Computed values

We ran PBE on tungsten phosphide [P63/mmc] (under 10 GPa pressure) and found that its V/N is 14.1 Å³/atom. In the lab, WP (Pnma) at ambient pressure shows a volume of 14.39 Å³/atom (diffraction).